Computed values

We ran r2SCAN+rVV10 on Zr6CB5 (P4/mmm) and found that its cell volume per atom is 14.4 Å3/atom.

We ran DFT (PBEsol) on SnGe (P-3m1) and found that its D(E) averaged from about 0.2 eV below to about 0.2 eV above E_F is 0.243 states/eV per atom, its average Fermi velocity is 4.468 10⁵ m/s, its direction-averaged ω_p is 2.670 eV, its Drude ħω_p (ab-plane component) is 2.943 eV, its c-axis Drude plasma frequency is 2.015 eV and its ρ_0λ averaged over transport directions is 38.42 10⁻¹⁶ Ω m².

We ran r2SCAN meta-GGA on ZnGaLa (C2/m) (on the lattice of LaGaAl) and found that its D(E) averaged from about 0.2 eV below to about 0.2 eV above E_F is 0.604 states/eV per atom, its direction-averaged ω_p is 3.566 eV and its ρ_0λ averaged over transport directions is 18.15 10⁻¹⁶ Ω m².

When AlCoRuHf (F-43m) is calculated with MACE-MPA-0 (machine-learned potential), the cell volume per atom is 14.6 Å3/atom.

When GaInYSc (P4mm) (on the lattice of LaYInGa) is calculated with r2SCAN meta-GGA, the ab-plane ρ × λ is 15.37 10⁻¹⁶ Ω m² and the (ρλ)_c is 16.99 10⁻¹⁶ Ω m².

When VZr2C2N (I4/mmm) (on the lattice of Zr2TaC2N) is calculated with r2SCAN meta-GGA, the total magnetic moment per atom is 0.25 μB/atom.

We ran PET-OMat-S+D3(BJ) (machine-learned potential) on AgYSe2 (P-3m1) and found that its C44 is 13.73 GPa, its Poisson's ratio (Voigt–Reuss–Hill average) is 0.357, its longitudinal wave velocity of the polycrystalline aggregate is 3.876 km/s, its polycrystalline shear wave velocity is 1.827 km/s and its θ_D^el is 214.7 K.

We ran M05 on PbSiO4 (P2/c) (on the lattice of SnSiO4) and found that its calculated band gap E_g is 4.32 eV.

When carbon ditelluride (CTe2) (Pa-3) (at 3 GPa) is calculated with HSE06+D3(BJ), the calculated band gap E_g is 0.79 eV.

We ran rVV10 on Sn2ZrS3Se3 (P3m1) and found that its shear modulus (VRH average) is 20.44 GPa, its Young's modulus (Voigt–Reuss–Hill average) is 51.60 GPa, its C11 is 106.8 GPa, its C12 is 29.75 GPa and its C13 is 16.02 GPa.

When Li2ZrO3 (Cmmm) is calculated with optB86b-vdW, the calculated band gap E_g is 3.54 eV. Measurements on Li2ZrO3 (C2/c) find a smallest direct gap of 5.5 eV (powder, UV-vis diffuse reflectance).

We ran r2SCAN meta-GGA on Al2PSb (R3m) (+1.5% uniaxial strain along [0001]) and found that its total energy per atom referenced to zero strain is 2.217 meV per atom and its uniaxial stress (+ tensile, − compressive) is 1.909 GPa.

When Pt2Si (Fm-3m) is calculated with SCAN+rVV10, the ΔE_f is -0.90 eV atom⁻¹. When Pt2Si (I4/mmm) is measured, the formation enthalpy is -213 kJ/mol, or -0.737 eV/atom (298 K).

We ran revTPSS on NbFe2In (Fm-3m) (+2% biaxial strain in the (110) plane) and found that its cell volume per atom is 14.3 Å3/atom.

We ran r2SCAN meta-GGA on Ga3B2As5 (R3m) and found that its calculated band gap E_g is 0.30 eV.

We ran HSE06 hybrid DFT on ZnMgNa2Sb2 (P-4m2) and found that its maximum phonon frequency at Γ (simulation cell) is 251.9 cm^-1.